First-principles data

[r2SCAN] Tl3CdBi (P21/m) (remark: doubtful): density of states within about 0.2 eV of the Fermi energy = 0.362 states/eV per atom
[GAM] Zr6NiSn2 (P-62m): density of states within about 0.2 eV of the Fermi energy = 0.828 states/eV per atom
[r²SCAN+SOC] CaAg6Pb2 (P4/mmm) (remark: doubtful: the k-mesh, or the interpolation on it, may be too coarse): density of states within about 0.2 eV of the Fermi energy = 0.362 states/eV per atom
[HSE06] Sr2RuAuZn6 (C2/m) (remark: doubtful): density of states within about 0.2 eV of the Fermi energy = 0.281 states/eV per atom
[LDA] VHf2SeS5 (Cm), at 3 GPa: density of states within about 0.2 eV of the Fermi energy = 0.486 states/eV per atom, spin polarisation of the electronic states near the Fermi level = 90.13 %, largest on-site spin moment = 0.958 μB
[LDA] rock-salt TiC (Fm-3m), +0.5% uniaxial strain along [110]: density of states within about 0.2 eV of the Fermi energy = 0.154 states/eV per atom, ⟨vF⟩ = 5.445 10⁵ m/s
[HSE06] CrFe2Si3 (Cmmm): density of states within about 0.2 eV of the Fermi energy = 0.218 states/eV per atom, spin polarisation of the electronic states near the Fermi level = -8.56 %, largest on-site spin moment = 2.286 μB
[PBEsol] Sc5In4Ge (P4/mmm), -1.5% biaxial strain in the (110) plane: density of states within about 0.2 eV of the Fermi energy = 1.058 states/eV per atom, strain energy Es = 3.963 meV per atom, average in-plane normal stress (+ tensile, − compressive) = -2.145 GPa
[HSE06] Sn2PtTe6 (P-3m1), -3.6% biaxial strain in the (10-10) plane, other dimensions held: density of states within about 0.2 eV of the Fermi energy = 0.304 states/eV per atom
[r2SCAN] Rb2Cu2HfTe4 (C2/m): density of states within about 0.2 eV of the Fermi energy = 0.097 states/eV per atom
[HSE06] Al3GeN (Pm-3m), at 12 GPa: density of states within about 0.2 eV of the Fermi energy = 0.160 states/eV per atom
[r2SCAN] TiWNiAl5 (P2), [010] axis strained by +3%, remaining dimensions unchanged: density of states within about 0.2 eV of the Fermi energy = 0.592 states/eV per atom, strain energy Es = 12.11 meV per atom, tension-positive uniaxial stress = 8.602 GPa
[HSE06] NiPtBi3 (P21/m): density of states within about 0.2 eV of the Fermi energy = 0.419 states/eV per atom
[MGGAC] TaNbInGe (P-3m1): density of states within about 0.2 eV of the Fermi energy = 0.670 states/eV per atom
[r²SCAN-L] Nb6C3N (R3): density of states within about 0.2 eV of the Fermi energy = 0.535 states/eV per atom
[LDA] RuNi5 (Amm2), biaxial ε∥ = +3.6%, (010) plane: density of states within about 0.2 eV of the Fermi energy = 1.822 states/eV per atom, spin polarisation of the electronic states near the Fermi level = -48.78 %, largest on-site spin moment = 0.728 μB
[WC] Ba2AsVN4 (P4mm), on the lattice of Ba2SbVN4: density of states within about 0.2 eV of the Fermi energy = 0.179 states/eV per atom
[PBEsol] YWF6 (Fm-3m), biaxial ε∥ = +1%, (001) plane: density of states within about 0.2 eV of the Fermi energy = 1.610 states/eV per atom, strain energy Es = 2.484 meV per atom, average in-plane normal stress (+ tensile, − compressive) = 2.453 GPa
[r2SCAN] AgCu2AsSe4 (I-42m), on the lattice of AgCu2SbSe4: density of states within about 0.2 eV of the Fermi energy = 0.149 states/eV per atom, G_VRH = 21.14 GPa, polycrystalline Young's modulus (Hill) = 55.17 GPa, C11 = 65.63 GPa, C12 = 39.57 GPa, C13 = 37.82 GPa
[PBEsol] FeAl (Pm-3m), +3% shear strain between [001] and [110]: density of states within about 0.2 eV of the Fermi energy = 1.107 states/eV per atom, ⟨vF⟩ = 3.133 10⁵ m/s, spin polarisation of the electronic states near the Fermi level = -72.46 %, largest on-site spin moment = 0.705 μB, strain energy Es = 4.850 meV per atom, τ = 4.537 GPa; vs measured: unstrained FeAl (Pm-3m): ordered moment = 0 μB (for Fe)
[PBEsol] Y4CNS2 (P2/m), biaxial ε∥ = +0.8%, (001) plane: density of states within about 0.2 eV of the Fermi energy = 0.209 states/eV per atom, strain energy Es = 1.710 meV per atom, average in-plane normal stress (+ tensile, − compressive) = 1.926 GPa
[LDA (VWN)] Ru4Mo3 (I4/mmm): density of states within about 0.2 eV of the Fermi energy = 1.308 states/eV per atom
[HSE06] Mn2Fe3Pt2Ni (Pmm2) (remark: not the ground state; doubtful: it relaxed to a cell whose proportions differ from the given one's by over 8%): density of states within about 0.2 eV of the Fermi energy = 0.227 states/eV per atom, spin polarisation of the electronic states near the Fermi level = -7.66 %, largest on-site spin moment = 4.225 μB
[WC] RuO2 (P42/mnm): density of states within about 0.2 eV of the Fermi energy = 0.587 states/eV per atom
[r2SCAN] Ni2PbGa2 (P63/mmc), lattice parameters set to Pt2PbGa2 values: density of states within about 0.2 eV of the Fermi energy = 0.484 states/eV per atom, G_VRH = 24.48 GPa, polycrystalline Young's modulus (Hill) = 60.40 GPa, C11 = 65.01 GPa, C12 = 29.27 GPa, C13 = 23.24 GPa
[r2SCAN] LuBi (lutetium monobismuthide) (Pm-3m): density of states within about 0.2 eV of the Fermi energy = 0.668 states/eV per atom
[r2SCAN] Mo2Co (I4/mcm): density of states within about 0.2 eV of the Fermi energy = 1.031 states/eV per atom
[PBEsol] Nb6Cr2Sn (Imm2), biaxial ε∥ = +3%, (001) plane: density of states within about 0.2 eV of the Fermi energy = 1.090 states/eV per atom, strain energy Es = 22.91 meV per atom, average in-plane normal stress (+ tensile, − compressive) = 7.432 GPa
[PBEsol] Nb2WCo4Ag (Pmmm), lattice parameters set to Nb2WCo4Ni values: density of states within about 0.2 eV of the Fermi energy = 0.847 states/eV per atom
[LAK] ScPdSn (P-62m), +1% [0001] uniaxial strain: density of states within about 0.2 eV of the Fermi energy = 0.301 states/eV per atom
[HLE17] AlWTiHf2N5 (Imm2), [010] axis strained by +2%, remaining dimensions unchanged: density of states within about 0.2 eV of the Fermi energy = 0.446 states/eV per atom
[r2SCAN] Sc5SeS4 (Immm), -1% uniaxial strain along [100]: density of states within about 0.2 eV of the Fermi energy = 0.544 states/eV per atom, strain energy Es = 0.666 meV per atom, tension-positive uniaxial stress = -1.131 GPa